DFT results

## NbZr$_{2}$O$_{6}$ in P$\bar{3}$m1, trigonal
MACE-MPA-0 (machine-learned potential) results
remark: without LO-TO splitting
highest optical phonon frequency at Γ: 549 cm-1

## FeTeSe in Pmn21
PBEsol results
frequency of the lowest Γ-point optical mode (negative values denote imaginary frequencies): 123.0 cm-1

## ZrTaNb$_{4}$N$_{6}$ in P3m1, trigonal
MACE-MPA-0 (machine-learned potential) results
C$_{44}$: 116.4 GPa
Poisson's ratio (Voigt–Reuss–Hill average): 0.312
speed of sound (longitudinal, polycrystalline): 8.096 km/s
polycrystalline transverse sound velocity: 4.235 km/s
Debye temperature from elastic constants: 631.8 K

## Ti$_{2}$NbAl$_{5}$ in Pmm2, orthorhombic, -2% biaxial strain parallel to (100)
PET-OMat-S (machine-learned potential) results
cell volume per atom: 15.8 Å3/atom

## AgBr in Fm-3m, on the lattice of AgCl
r2SCAN+D3(BJ) results
computed bandgap: 1.30 eV
measured: unstrained AgBr (Fm-3m): band gap = 2.5 eV (powder, UV-vis diffuse reflectance)

## Mg$_{2}$SSe in P$\bar{4}$m2, tetragonal, +2.4% biaxial strain parallel to (001)
PBE results
computed lowest direct bandgap: 2.700 eV

## TaNb2N3 in Cm
r2SCAN results
cell volume per atom: 10.8 Å3/atom

## La3AlO6 in R-3
PBE results
cell volume per atom: 15.5 Å3/atom

## vacancy-ordered double perovskite cesium tellurium chloride, +1% biaxial strain parallel to (001)
PBEsol results
cell volume per atom: 32.0 Å3/atom
measured: unstrained Cs2TeCl6 (Fm-3m): volume = 31.69 Å³/atom (diffraction)

## CsKO in F$\bar{4}$3m, cubic
r2SCAN results
electron band mass: 0.38 m₀

## SnSSe in P21/m
PBE+D3(BJ) results
E$_{f}$: -0.44 eV/atom

## La7Ni3 in P63mc, -1% biaxial strain in the (10-10) plane
PBE results
cell length c: 6.427 angstrom
theoretical density: 6.697 g/cm3
average nearest-neighbour interatomic distance: 2.868 angstrom
shortest La nearest-neighbour distance: 2.825 angstrom
first-shell La bond distance (max.): 3.082 angstrom
out-of-plane strain ε$_{⊥}$ for the (10$\bar{1}$0) orientation: 1.034 %
measured: unstrained La7Ni3 (P63mc): a = 10.14, c = 6.475 Å (diffraction)

## AgLiTa$_{2}$O$_{6}$ in R3, rhombohedral, in the unit cell of NaLiTa$_{2}$O$_{6}$
PBEsol results
remark: doubtful
harmonic mean of the directional hole effective masses: 1.901 m₀

## KBiTiO4 in P4/nmm
AM05 results
harmonic mean of the directional hole effective masses: 1.141 m₀

## CSi$_{3}$ in P3m1, trigonal, uniaxial strain ∥ [0001]: +0.5%
TPSS results
cell volume per atom: 14.7 Å3/atom

## BST50 in Amm2, orthorhombic, -1.2% biaxial strain parallel to (001)
rigid-ion Morse (force field) results
remark: doubtful
frequency of the lowest Γ-point optical mode (negative values denote imaginary frequencies): 117.8 cm-1

## tin disulfide in Fd$\bar{3}$m, cubic
PBE results
remark: without LO-TO splitting
highest optical phonon frequency at Γ: 302 cm-1
measured: SnS2 (P-3m1): highest zone-centre phonon = 339 cm⁻¹ (single crystal, room-temperature far-infrared reflectivity)

## NbNi$_{3}$ in Pmmn, orthorhombic, +2.4% biaxial strain parallel to (010)
r2SCAN results
cell volume per atom: 12.4 Å3/atom
measured: unstrained NbNi3 (Pmmn): volume = 12.44 Å³/atom (diffraction)

## CsCl-type SiRu in Pm-3m
PBEsol results
remark: without LO-TO splitting
highest optical phonon frequency at Γ: 242 cm-1

## TaWS$_{2}$Se$_{2}$ in P3m1, trigonal, -0.8% biaxial strain parallel to (0001)
PBE+D3(BJ) results
out-of-plane strain ε$_{⊥}$ for the (0001) orientation: 0.216 %

## Ge$_{3}$Pb$_{5}$O$_{8}$ in Imm2, orthorhombic
vdW-DF-C09 results
harmonic mean of the directional hole effective masses: 3.354 m₀

## cubic perovskite cesium germanium bromide
CHGNet 0.3.0 (machine-learned potential) results
bulk modulus B$_{0}$: 21 GPa

## MoSeTe in P-6m2, +0.5% biaxial strain in the (0001) plane
PBE+D3(BJ) results
cell volume per atom: 21.9 Å3/atom

## Ta$_{3}$Nb$_{5}$N$_{8}$ in P3m1, trigonal, uniaxial strain ∥ [0001]: +0.5%
r2SCAN results
electronic density of states near the Fermi level (within about 0.4 eV): 0.075 states/eV per atom
E$_{strain}$: 0.600 meV/atom
tension-positive uniaxial stress: 3.858 GPa